First-principles data

1. EuF<sub>2</sub> (europous fluoride) (Fm-3m): r2SCAN+D4 Eu spin moment 6.78 Bohr magnetons
2. CaWO<sub>4</sub> (calcium wolframate) (I4<sub>1</sub>/a): r2SCAN+rVV10 volume 12.8 Å3/atom; vs experiment: volume = 13.03 Å³/atom (diffraction)